Computed values

compound & space group & system & functional & remark & highest phonon wavenumber at q = 0 (without LO–TO splitting) [cm-1] & experiment \\
\hline
Ga5AlN6 & P3m1 & - & r2SCAN meta-GGA & without LO-TO splitting & 801 & - \\
rhombohedral MoS$_{2}$ & - & [11$\bar{2}$0] axis strained by +3%, remaining dimensions unchanged & r2SCAN+D3(BJ) & without LO-TO splitting & 463 & unstrained MoS2 (P63/mmc): highest zone-centre phonon = 470 cm⁻¹ (300 K, infrared reflectivity) \\
Ag2CdSiSe4 & I-42m & +1% uniaxial strain along [001], other dimensions held & r2SCAN meta-GGA & without LO-TO splitting & 404 & - \\
Al$_{2}$B$_{2}$P$_{3}$Sb & #160 & - & PET-MAD-S 1.6 (machine-learned potential) & without LO-TO splitting & 748 & - \\
MoCl3 & R-3c & - & r2SCAN meta-GGA & without LO-TO splitting & 341 & - \\
TiSi$_{3}$C$_{4}$ & #25 & -0.5% equibiaxial strain in (001) & DFT (PBEsol) & without LO-TO splitting & 827 & - \\
ordered Cd$_{0.4}$Zn$_{0.6}$S$_{0.2}$Se$_{0.8}$ & #160 & - & MACE-MPA-0 (machine-learned potential) & without LO-TO splitting & 293 & - \\
Sb$_{3}$AsS$_{2}$Se$_{4}$ & #8 & - & MACE-MPA-0+D3(BJ) (machine-learned potential) & without LO-TO splitting & 238 & - \\
MgPdCuGe & F-43m & - & GAM & without LO-TO splitting & 290 & - \\
AgGaCl$_{3}$Br & #1 & uniaxial [100] strain of +2% & PET-OMAD-S (machine-learned potential) & without LO-TO splitting & 350 & - \\
ZrTiPd & #107 & - & DFT (PBEsol) & without LO-TO splitting & 269 & - \\
La$_{2}$AsS & #123 & - & PET-OMAD-S (machine-learned potential) & without LO-TO splitting & 193 & - \\